Calculated properties

At the HSE06 hybrid DFT level, HfSiO4 (I41/amd) shows a theoretical band-gap energy of 7.23 eV. In experiments on HfSiO4 (amorphous), the band gap is 6.0 eV.
At the PET-MAD-S 1.6 (machine-learned potential) level, CuMgZnAlS4 (I-4) shows a VRH shear modulus G of 29.77 GPa, an aggregate Young's modulus Y (VRH) of 78.64 GPa, a highest zone-center phonon frequency of the computed cell of 421.4 cm⁻¹, a Voigt-Reuss-Hill Poisson ratio ν_VRH of 0.321, a polycrystalline longitudinal elastic wave velocity vl of 5.891 km/s and a transverse sound velocity vt of the polycrystalline aggregate of 3.027 km/s.
At the r2SCAN meta-GGA level, GeSi₄Sn (#156) shows a cell volume per atom of 22.8 Å³ per atom.
According to rVV10, ClH₂I₃La₂ (#156) (lattice parameters set to Y₂H₂ClI₃ values) has a theoretical band-gap energy of 2.62 eV.
At the r2SCAN+SOC level, Cd₅S₂Te₄Zn (#156) shows an electron effective mass m* of 0.10 mₑ.
At the HSE06 hybrid DFT level, AlAs₂Ga₂P (#119) shows a theoretical lowest direct bandgap of 2.208 eV.
According to DFT (PBEsol), thallium gallium selenide (#31) has a heat of formation of -0.33 eV per atom.
According to SevenNet-l3i5 (machine-learned potential), MgCd2Sn (P4/mmm) (on the lattice of MgAg2Sn) (remark: without LO-TO splitting) has a highest-frequency Γ mode without LO–TO splitting of 208 cm⁻¹.
According to SevenNet-0 (machine-learned potential), Nb₃PtRh₂ (#123) has an incompressibility of 229 GPa.
At the r2SCAN meta-GGA level, emplectite BiCuS₂ (at 4.5 GPa) shows a cell volume per atom of 20.6 Å³ per atom. In the lab, BiCuS2 (Pnma) at ambient pressure shows a volume of 21.85 Å³/atom (diffraction).
At the r2SCAN meta-GGA level, Cd₄MgTe₅ (#160) shows a cell volume per atom of 35.0 Å³ per atom.
At the PBE0-1/3 level, Ba₂BeN₂ (#139) shows a theoretical lowest direct bandgap of 2.961 eV.
According to HSE06+D3, BiCl₆In (#149) has a theoretical lowest direct bandgap of 4.741 eV.
According to r2SCAN meta-GGA, Sr2Ru4Ge2AsP (Amm2) (+2% biaxial strain in the (100) plane, other dimensions held) has a strain energy of 9.239 meV/atom and a mean biaxial stress (tension positive) of 3.719 GPa.
According to r2SCAN meta-GGA, Cu₃TiZn₄ (#123) has a heat of formation of -0.11 eV per atom.
At the AM05 level, Li₂N₂Si (#139) shows a lowest zone-centre optic mode frequency (negative when imaginary) of 219.6 cm⁻¹.